Simulation summary

## PtCo3Mn4 (space group P4/mmm)
GGA-PBEsol results
energy of formation: 0.0 eV per atom

## W7Ta (space group P4/mmm)
r²SCAN results
lattice constant a: 4.505 Å
lattice constant c: 6.373 Å
density: 18.84 g/cm³
mean distance to the nearest neighbour: 2.755 Å
shortest distance from Ta to its first shell of neighbours: 2.768 Å
longest distance from Ta to its first shell of neighbours: 2.768 Å

## SrGe2Te3 (space group P-3m1)
rVV10+SOC results
mean electron mass: 0.15 electron masses

## ordered TaW0.5Mo0.5Se4 (space group P-6m2), ε_[11-20] = -0.8%, uniaxial
r2SCAN+D3(BJ) results
volume: 21 Å³ per atom

## NiPt4Ag5 (space group Pmmm), at the lattice parameters of Co5Pt4Ni
PBEsol+DMFT results
largest lasting moment of a d shell in the paramagnet: 0.271 μB
largest instantaneous moment of a d shell: 0.955 μB
mass enhancement of the quasiparticles: 1.234

## Zr2CuSb3 (space group P-4m2)
r2SCAN+SOC results
volume: 22 Å³ per atom
experimental value: volume 22.51 Å³/atom (diffraction)

## Co2FeSi (space group P4/mmm)
GGA-PBEsol results
net moment: 1.0 μB per atom
experimental value: Co2FeSi (phase not stated): saturation moment per atom 1.5 μB (bulk sample)

## Cu2HgTiSeTe3 (space group Cm)
HSE results
remark: doubtful: it includes the strain energy of another functional's geometry
energy of formation: -0.4 eV per atom

## HfBaAsPO8 (space group Cm), +2.4% (100) biaxial strain
mBJ results
remark: doubtful
hole mass (harmonic mean over directions): 5.865 m_e

## AgAlSTe (space group C2), C2 order
mBJ results
hole mass (harmonic mean over directions): 0.781 m_e

## Cu2SiSe2Te (space group Imm2)
PET-OMat-S (machine-learned potential) results
lowest optical phonon at the zone centre (negative if imaginary): 53.79 cm⁻¹

## Sn2Mg2SiO8 (space group C2/m)
r²SCAN results
volume: 11 Å³ per atom